DFT results

[DFT-PBE] monoclinic Al1 Li1 N4 Si2 (No. 7): formation energy = -1.18 eV/atom
[r2SCAN+rVV10] cubic Rh1 Zn1 (No. 221): net spin moment = 0.00 μB/atom
[PBEsol+DMFT at 1200 K] cubic Mg6 O8 Ru1 (No. 225), double counting: following, kelvin: 1200: magnetic-ion character at the poorer band edge in DMFT, set to 0 if gapless or if a wide band determines the gap = 69 %
[DFT-HSE06] triclinic Cl8 O4 W3 (No. 1): calculated band gap = 1.35 eV
[r2SCAN+rVV10] monoclinic Bi1 F6 K2 Tl1 (No. 4): theoretical density = 5.30 g/cm^3, E_hull (compound itself excluded from the hull) = 41 meV per atom, cohesive energy E_c = 3.85 eV/atom
[DFT-PBE] PrRe2B6 (Immm) (remark: 4f levels left out): calculated band gap = 0.00 eV
[DFT (LDA)] cubic Cu2 Li1 Si1 (No. 225), compare: elements: LDA equilibrium volume = 11.04 Å^3/atom, LDA-calculated formation enthalpy ΔH_f at 0 K = -0.275 eV/atom; vs measured: volume 12.04 Å³/atom (diffraction)
[DFT-HSE06] tetragonal Br1 Cl2 Mg1 Tl1 (No. 127): calculated direct gap E_g^dir = 4.34 eV
[a learned potential, harmonic, on a structure that the potential relaxed and DFT didn't] tetragonal Cs1 O4 Sr1 Ta1 (No. 129): MLIP-predicted lowest ω_opt(Γ) (< 0 if imaginary) = 16 cm^-1, maximum phonon frequency at Γ from a machine-learned interatomic potential (no NAC) = 892 cm^-1, lowest cell-doubling zone-boundary phonon frequency (MLIP, imaginary modes shown as negative) = 19 cm^-1, wavenumber of the largest imaginary mode from a machine-learned force field (written as negative, 0 if absent) = 0 cm^-1, phonon ω_max (MLIP) = 892 cm^-1, MLIP-predicted mean phonon wavenumber = 286 cm^-1
[r2SCAN+rVV10] orthorhombic In1 K1 S6 Sn2 (No. 63): net spin moment = 0.00 μB/atom
[r2SCAN+U] monoclinic In2 Mn1 Ni1 O6 (No. 14): formation energy = -1.75 eV/atom
[DFT-PBE] Pb2GaF7 (I-42d): theoretical density = 6.39 g/cm^3, E_hull (compound itself excluded from the hull) = 116 meV per atom, cohesive energy E_c = 4.03 eV/atom